Simulation summary

compound & symmetry & method & remark & atomic volume [Å3/atom] & lab value \\
\hline
Ti$_{4}$TaC$_{5}$ & I4/m & r²SCAN & - & 10.3 & - \\
ordered AgTe$_{0.5}$SSe$_{0.5}$ & Cmc2$_{1}$ & r²SCAN & - & 26.8 & - \\
Cs2AuBi & Cmcm & r²SCAN & - & 44.7 & - \\
Ru$_{2}$MoHf$_{3}$ & P4/mmm & MACE-MPA-0 (machine-learned potential) & - & 17.6 & - \\
BaMg2PNO8 & P3 & r²SCAN & - & 14.3 & - \\
GaPd$_{3}$ & P6$_{3}$/mmc & optB86b-vdW & - & 14.7 & - \\
AgCo & P3m1 & r²SCAN & - & 14.2 & - \\
Ag$_{3}$Y$_{3}$Cd$_{5}$Mg & Imm2 & HSE06 & - & 22.0 & - \\
Tl2WCl4Br2 & C2/m & GGA-PBEsol & - & 26.6 & - \\
ordered BaGaSn$_{0.5}$Ge$_{0.5}$Sb$_{3}$ & Pm & PET-OMat-S (machine-learned potential) & - & 32.9 & - \\
CuSe2 & P63/mmc & MACE-MPA-0 (machine-learned potential) & - & 21.3 & CuSe2 (Pnnm): volume = 20.40 Å³/atom (diffraction) \\
Ni$_{6}$PdCo$_{2}$ & C2/m & EAM (force field) & - & 11.5 & - \\
bismuth diselenide & C2/m & r2SCAN+D3(BJ) & - & 27.8 & - \\
HfZrS6 & Pm & HSE06+D3(BJ) & - & 19.5 & - \\
Sr2PtLi & Cm & GGA-PBEsol & - & 31.5 & - \\
GaZr$_{3}$O & Cmcm & HSE06 & - & 16.8 & - \\
HgNO$_{3}$I & Pnma & MACE-MPA-0+D3(BJ) (machine-learned potential) & - & 19.8 & - \\
vanadium & Fd-3m & r²SCAN & - & 13.7 & V (Im-3m): volume = 13.82 Å³/atom (diffraction) \\
Co2Ni3Al5 & C2/m & r²SCAN & - & 11.6 & - \\
AuV$_{2}$S$_{4}$ & Imm2 & r²SCAN & - & 19.0 & - \\
Zn$_{8}$N$_{4}$HF$_{3}$ & C222 & GGA-PBEsol & doubtful: it relaxed to a cell whose proportions differ from the given one's by over 8% & 10.7 & - \\
ScHf2Zn9 & C2/m & r²SCAN & - & 15.8 & - \\
chalcopyrite copper indium diselenide & - & PBE0-1/3 & - & 24.7 & volume = 24.30 Å³/atom (293 K, diffraction) \\
AlRu$_{4}$Hf$_{3}$ & Pmmm & OFR2 & - & 15.7 & - \\
RhLiTlKF$_{6}$ & F-43m & vdW-DF-C09 & - & 13.4 & - \\
BaCa2O3 & P-3m1 & rigid-ion Morse (force field) & - & 15.6 & - \\
CoPt5 & P-62m & PET-OMat-S (machine-learned potential) & - & 15.1 & - \\
In$_{2}$Se$_{3}$S$_{2}$ & Cm & r2SCAN+D3(BJ) & - & 25.9 & - \\
MnP-type NiSi & Pnma & MACE-MPA-0 (machine-learned potential) & - & 12.1 & volume = 12.15 Å³/atom (diffraction) \\
PdBaAs & P-6m2 & GGA-PBEsol & - & 25.3 & - \\
TaNb3Au8 & Immm & HSE06 & - & 17.1 & - \\
Ga$_{4}$InNAs$_{4}$ & Cm & r2SCAN+D3(BJ)-ATM & - & 20.7 & - \\